Compound & Space group & System & experimental value & Theory & Remark & Average volume per atom [Å³ per atom] \\
\hline
Pb2NbZrO6 & P4/mmm & -1% biaxial strain in the (001) plane & - & DFT-r2SCAN & - & 13.7 \\
HfNbO4 & P-4m2 & -3% uniaxial strain along [100] & - & DFT-PBEsol & - & 10.4 \\
rhodium monotelluride & Fm-3m & - & RhTe (P63/mmc): volume 19.51 Å³/atom (diffraction) & DFT-PBE & - & 20.8 \\
Nb4VN5 & I4/m & - & - & DFT-PBEsol & - & 10.2 \\
RhCuAl4 & I422 & -2% uniaxial strain along [110] & - & MACE-MPA-0 (machine-learned potential) & - & 15.1 \\
Sn2PtS4Se2 & P3m1 & at 1 GPa & - & PBE+D3(BJ) & - & 21.0 \\
Li4Nb3Mn3Te2O16 & Cm & -2.4% uniaxial strain along [010] & - & DFT-PBE & not the ground state & 12.5 \\
AgCu2Ge & F-43m & at 6 GPa & - & DFT-r2SCAN & - & 13.6 \\
bcc copper & - & at 9 GPa & Cu (Fm-3m) at ambient pressure: volume 11.81 Å³/atom (diffraction) & DFT-PBE & - & 11.4 \\
KTl2CrO3 & Pnma & - & - & PBE+U & - & 20.1 \\
ordered In0.5Ga0.5P0.5Sb0.5 & P3m1 & - & - & DFT-PBEsol & - & 27.0 \\
Sn2GeSe3 & P-3m1 & +3% biaxial strain in the (10-10) plane & - & DFT (LDA) & - & 24.6 \\
HfV3O8 & Pmmm & - & - & DFT-PBEsol & - & 10.5 \\
Ge3Si & P-6m2 & +1.5% uniaxial strain along [0001] & - & Tersoff (force field) & - & 22.2 \\
sodium metaniobate & R3m & - & NaNbO3 (Pbcm): volume 11.89 Å³/atom (diffraction) & DFT (LDA) & - & 12.4 \\
NaCl-type stannous sulfide & - & -1% biaxial strain in the (001) plane & unstrained SnS (Fm-3m): volume 24.39 Å³/atom (diffraction) & DFT-PBEsol & - & 23.1 \\
CrVSe2Te2 & P-6m2 & -1.5% biaxial strain in the (0001) plane & - & rev-vdW-DF2 & - & 21.3 \\
Ba3ZrTi2O9 & P4mm & -2% biaxial strain in the (001) plane & - & SevenNet-l3i5 (machine-learned potential) & - & 13.9 \\
Ni2AuSb & Fm-3m & - & - & MACE-MPA-0 (machine-learned potential) & - & 15.1 \\
AgNS2 & Imm2 & at 4 GPa & - & r²SCAN+D3(BJ) & - & 15.9 \\
CaCdCoAs2 & I-4m2 & - & - & MACE-MPA-0 (machine-learned potential) & - & 20.5 \\
MgGa5P4 & R3m & - & - & RPBE & - & 23.0 \\
BaAlBO3F2 & P-62c & -0.5% biaxial strain in the (0001) plane & unstrained BaAlBO3F2 (P63/m): volume 12.12 Å³/atom (diffraction) & DFT-PBEsol & - & 12.0 \\
CuCr4AlTe8 & F-43m & +1.2% uniaxial strain along [110] & - & MACE-MPA-0 (machine-learned potential) & - & 26.6 \\